{"compound": "CuTeSe(001) surface", "space_group": "P2_13", "system": "film 6.3 angstroms in thickness", "method": "r2SCAN", "calculated E_gap [eV]": 0.00, "measured": "bulk CuTeSe (phase not stated): band gap 0 eV (a metal, no gap)"}
{"compound": "Pd6Zn2B(111) surface", "space_group": "Fm-3m", "system": "film 4.6 angstroms in thickness", "method": "r2SCAN", "surface energy σ [J/m2]": 1.43}
{"compound": "ZrCu2In", "system": "(110) film, about 9 Å thick, with Au for the outermost Cu", "method": "LDA", "D(E) averaged from about 0.2 eV below to about 0.2 eV above EF [states/eV per atom]": 0.591}
{"compound": "LiFeAl2O6", "space_group": "C2/m", "system": "(010) surface, 8.4 Å film", "method": "r²SCAN+rVV10", "remark": "not the ground state", "largest single-site spin moment (m_max) [Bohr magnetons]": 2.528}
{"compound": "NaLaTi2O6 (sodium lanthanum titanate)", "space_group": "R3", "system": "neutral vacancy on the Ti sublattice (site 2 of 2), 40-atom simulation cell, with respect to the elemental phases", "method": "vdW-DF-cx", "remark": "doubtful: it includes the strain energy of another functional's geometry", "ΔEf [eV]": 15.22}
{"compound": "ordered Ta0.125Nb0.875P", "space_group": "Cmm2", "system": "neutral vacancy on the Nb sublattice (site 1 of 4), 32-atom host supercell", "method": "r²SCAN-L", "D(E) averaged from about 0.4 eV below to about 0.4 eV above EF [states/eV per atom]": 0.419}
{"compound": "scheelite-type calcium molybdenum oxide", "system": "Sc replacing Ca, 1-in-8 replacement", "method": "HSE12s", "calculated largest Eg near the Fermi energy [eV]": 4.142, "calculated occupied-unoccupied gap [eV]": 0.000, "total magnetic moment per cell [Bohr magnetons]": 1, "largest single-site spin moment (m_max) [Bohr magnetons]": 0.256, "measured": "undoped CaMoO4 (tetragonal scheelite, I41/a): band gap 3.79 eV (powder, UV-vis diffuse reflectance)"}
{"compound": "MgSnSb2", "space_group": "I-42d", "system": "(110) surface, 6.9 Å film", "method": "HSE06", "calculated smallest valence-to-conduction band gap at the same k-point [eV]": 0.772}
{"compound": "Ti3MoZn2", "space_group": "Cmmm", "method": "r²SCAN+SOC", "V/N [Å³ per atom]": 15.5}
{"compound": "Sc5GeTe4(100) surface", "space_group": "I4/m", "system": "film 4.6 angstroms in thickness", "method": "HSE06", "remark": "doubtful: it includes the strain energy of another functional's geometry", "surface energy σ [J/m2]": 0.75}
{"compound": "InGa4P2As3", "space_group": "I-4m2", "system": "Zn substituting for Ga (next to 4 As), 1 in 20", "method": "HSE06", "calculated largest Eg near the Fermi energy [eV]": 1.328, "calculated occupied-unoccupied gap [eV]": 0.000}
{"compound": "PdCuZn2", "space_group": "P4/mmm", "system": "neutral Cu antisite on the Zn site, 32-atom simulation cell, with respect to the elemental phases", "method": "OFR2", "remark": "doubtful: it includes the strain energy of another functional's geometry", "ΔEf [eV]": 0.30}
{"compound": "Mg2Pd3Sb", "space_group": "P-3m1", "method": "PET-OMat-S (machine-learned potential)", "C44 [GPa]": 25.31, "Poisson's ratio (Hill)": 0.369, "speed of sound (longitudinal, polycrystalline) [km s⁻¹]": 4.193, "shear sound speed (polycrystalline) [km s⁻¹]": 1.911, "θD from elastic constants [K]": 249.1}
{"compound": "ordered Cd0.625Hg0.375Se0.5Te0.5", "space_group": "Pm", "system": "Cl replacing Te (site 1 of 4), 1-in-8 replacement", "method": "HSE06", "calculated largest Eg near the Fermi energy [eV]": 0.344, "calculated occupied-unoccupied gap [eV]": 0.000}
{"compound": "ordered Mg0.2Cd0.8Te", "space_group": "R3m", "method": "PBEsol", "V/N [Å³ per atom]": 34.0}
{"compound": "La5YSb6", "space_group": "C2/m", "method": "vdW-DF3-opt2", "D(E) averaged from about 0.4 eV below to about 0.4 eV above EF [states/eV per atom]": 0.187}
{"compound": "Y2Ru3CoSi4", "space_group": "P-4m2", "method": "vdW-DF2", "D(E) averaged from about 0.4 eV below to about 0.4 eV above EF [states/eV per atom]": 0.494}
{"compound": "ordered Cs1.5Rb0.5CuP", "space_group": "Pm", "method": "LDA", "calculated largest Eg near the Fermi energy [eV]": 0.794, "calculated occupied-unoccupied gap [eV]": 0.794}
{"compound": "Au2Sn2Sb", "space_group": "Cmc2_1", "system": "Si replacing Sn (next to 3 Au and 1 Sb), 1-in-12 replacement", "method": "r²SCAN+rVV10", "D(E) averaged from about 0.4 eV below to about 0.4 eV above EF [states/eV per atom]": 0.376}
{"compound": "Ga2AlAsSb2", "space_group": "Pm", "system": "Sn replacing Ga (site 3 of 4), 1-in-8 replacement", "method": "OFR2", "remark": "doubtful: it includes the strain energy of another functional's geometry", "substitutional energy [eV]": 0.98}
{"compound": "Ta2Mo", "space_group": "I4/mmm", "system": "neutral H interstitial, 27-atom cell, Ta-rich", "method": "BLYP", "remark": "doubtful: it includes the strain energy of another functional's geometry", "ΔEf [eV]": 0.10}
{"compound": "Nb4InTe4Se4(001) surface", "space_group": "F-43m", "system": "film 11.0 angstroms in thickness", "method": "HSE06", "D(E) averaged from about 0.2 eV below to about 0.2 eV above EF [states/eV per atom]": 0.362}
{"compound": "Na2HSI", "space_group": "P2_1/m", "system": "P replacing S, 1-in-8 replacement", "method": "r²SCAN+D3(BJ)-ATM", "total magnetic moment per cell [Bohr magnetons]": 1}
{"compound": "Ca3N2 (tricalcium dinitride)", "space_group": "C2/m", "method": "PET-MAD-S 1.6 (machine-learned potential)", "V/N [Å³ per atom]": 17.1}
{"compound": "Sr3MgIn(001) surface", "space_group": "Cmcm", "system": "film 8.7 angstroms in thickness", "method": "LDA", "remark": "doubtful", "D(E) averaged from about 0.2 eV below to about 0.2 eV above EF [states/eV per atom]": 0.821}
{"compound": "RuO3 (ruthenium(VI) oxide)", "space_group": "P6_322", "system": "(11-20) face, film 4.7 angstroms in thickness", "method": "r2SCAN", "D(E) averaged from about 0.2 eV below to about 0.2 eV above EF [states/eV per atom]": 0.659}
{"compound": "tetragonal zircon bismuth vanadium tetraoxide", "system": "Ga replacing Bi, 1-in-6 replacement", "method": "HSE06", "remark": "doubtful: the result may have an error that comes from the set-up or the analysis", "mean dopant–neighbour distance over the 8 closest atoms [Å]": 2.467}
{"compound": "Rh2AgSn4(10-11) surface", "space_group": "R-3m", "system": "film 7.3 angstroms in thickness", "method": "PBEsol+DMFT", "highest long-lived on-site d-electron moment in the paramagnetic (PM) phase [Bohr magnetons]": 0.037, "largest unscreened (instantaneous) d-shell local moment [Bohr magnetons]": 1.121, "quasiparticle mass enhancement 1/Z": 1.038}
{"compound": "Pb5SSe3Te", "space_group": "Cm", "system": "(010) surface, 6.5 Å film", "method": "r2SCAN", "E_vac − E_VBM [eV]": 4.73}
{"compound": "Ti6VSb2", "space_group": "P-62m", "system": "Sn replacing Sb, 1-in-6 replacement", "method": "optB88-vdW", "D(E) averaged from about 0.4 eV below to about 0.4 eV above EF [states/eV per atom]": 1.083}
{"compound": "V4NiGa(100) surface", "space_group": "Cmmm", "system": "film 9.8 angstroms in thickness", "method": "r2SCAN", "average nearest-neighbor distance [Å]": 2.470, "vertical distance between the film's topmost and bottommost nuclei [Å]": 7.779, "minimum distance between any two atoms [Å]": 2.440}
{"compound": "SnGe8C", "space_group": "R3m", "system": "(11-20) surface, 5.9 Å film", "method": "SOGGA", "remark": "doubtful: it includes the strain energy of another functional's geometry", "surface energy σ [J/m2]": 0.62}